Computed values

DFT-PBEsol predicts that the (001) surface of β-MoB (9.2 Å film) has an E_vac − EF of 4.4 eV.
DFT-PBEsol gives the (100) surface of ZrTi2N3 (space group C2/m) (6.5 Å film) an E_vac − EF of 2.5 eV.
DFT-PBEsol predicts that a thin film exposing the (11-20) face of LaGa2 (about 8 Å thick, with Si for the outermost Ga) has an E_vac − EF of 3.9 eV.
DFT-r2SCAN gives a (110) film of HfRu (about 11 Å thick, with Be for the outermost Hf) an E_vac − EF of 4.4 eV.
HSE03 gives the (001) surface of HgSb4 (space group P2_1/c) (9.5 Å film) an E_vac − EF of 4.7 eV.
DFT (LDA) gives the (001) surface of BaSi (space group Cmcm) (16.4 Å film) an E_vac − EF of 2.2 eV.
DFT-r2SCAN predicts that the (010) surface of alpha-MoGe2 (5.2 Å film) has an E_vac − EF of 4.7 eV.
DFT-PBEsol predicts that Sb substituting for Se (next to 2 Ti and 1 Zr) in a sheet of ZrTiSe4 (1 in 24) has an E_vac − EF of 5.4 eV.
revPBE predicts that the (010) surface of Ca2PdCd (space group Amm2) (6.2 Å film) has an E_vac − EF of 3.0 eV.
DFT (LDA) gives a 2D slab of 4H-NbSe2 (1 layer) an E_vac − EF of 5.9 eV. As measured, NbSe2 (P63/mmc) has a work function of 5.9 eV.
DFT-PBEsol predicts that the (11-20) surface of Sc2V (space group P-6m2) (4.7 Å film) has an E_vac − EF of 3.6 eV.
PBE+rVV10L predicts that the (100) surface of PdNiGe2 (space group Pmn2_1) (3.6 Å film) has an E_vac − EF of 4.9 eV.